Computed values

Ga1 Si1 Sr1 Zn2 (I4mm, No. 107) by r²SCAN => lowest optical phonon at the zone centre (negative if imaginary) 83.11 cm⁻¹
Mg1 O3 Si1 (C2/m, No. 12) by GGA-PBEsol => lowest optical phonon at the zone centre (negative if imaginary) 147.1 cm⁻¹, mean electronic relative permittivity 3.003, mean lattice thermal conductivity at 300 K 24.86 W/(m K), mean lattice thermal conductivity at 300 K with a single isotope of each element 25.34 W/(m K), long-wavelength refractive index (mean over directions) 1.733; vs measured: Mg1 O3 Si1 (Pbca): electronic permittivity = 2.66 (along c, 60 K, polarised infrared reflectance); Mg1 O3 Si1 (clinoenstatite): refractive index = 1.66 (at 589 nm, single listed index); Mg1 O3 Si1 (enstatite, Pbca): thermal conductivity = 4.34 W/(m K) (293 K)
Cu1 N1 Ti2 Zr1 (P4/mmm, No. 123) by PET-OMAD-S (machine-learned potential) => lowest optical phonon at the zone centre (negative if imaginary) 107.8 cm⁻¹
B1 Lu1 S3 (C2/m, No. 12), on the lattice of LaBS3 by r²SCAN => lowest optical phonon at the zone centre (negative if imaginary) 54.40 cm⁻¹, mean electronic relative permittivity 6.271, long-wavelength refractive index (mean over directions) 2.504
Cd1 Se2 Te4 Zn5 (P3m1, No. 156) by GGA-PBEsol => lowest optical phonon at the zone centre (negative if imaginary) 23.81 cm⁻¹
Cs1 F6 Os1 (R3̄, No. 148), -3% uniaxial strain along [1-100] by r²SCAN => lowest optical phonon at the zone centre (negative if imaginary) 64.33 cm⁻¹
alpha-ThSi2-type LaSi₂ by rev-vdW-DF2 => lowest optical phonon at the zone centre (negative if imaginary) 107.0 cm⁻¹
TiNbWAl (P4mm), at 2.5 GPa by GGA-PBEsol => lowest optical phonon at the zone centre (negative if imaginary) 158.8 cm⁻¹
ZnSnBi2 (I-42d) by PET-OMat-S (machine-learned potential) => lowest optical phonon at the zone centre (negative if imaginary) 33.63 cm⁻¹
Ag1 Al3 Au5 Zr3 (Imm2, No. 44) by r²SCAN => lowest optical phonon at the zone centre (negative if imaginary) 23.81 cm⁻¹
Mg7 S2 Se3 Te2 (R3m, No. 160), +2% biaxial strain in the (0001) plane, other dimensions held by r²SCAN => lowest optical phonon at the zone centre (negative if imaginary) 26.68 cm⁻¹
Mg2 S3 Se1 Si1 (P1, No. 1) by r²SCAN => lowest optical phonon at the zone centre (negative if imaginary) 103.0 cm⁻¹
Ga1 Ru2 V1 (P4/mmm, No. 123) by r²SCAN => lowest optical phonon at the zone centre (negative if imaginary) 135.1 cm⁻¹
filled beta-cristobalite-type CsTaN₂ by optB88-vdW => lowest optical phonon at the zone centre (negative if imaginary) -104.9 cm⁻¹
In2Al4P3As3 (P3m1) by PET-OMAD-S (machine-learned potential) => lowest optical phonon at the zone centre (negative if imaginary) 36.45 cm⁻¹
Ga3 In1 Sb4 (Amm2, No. 38) by GGA-PBEsol => lowest optical phonon at the zone centre (negative if imaginary) 31.33 cm⁻¹, mean lattice thermal conductivity at 300 K 12.56 W/(m K), mean lattice thermal conductivity at 300 K with a single isotope of each element 12.70 W/(m K)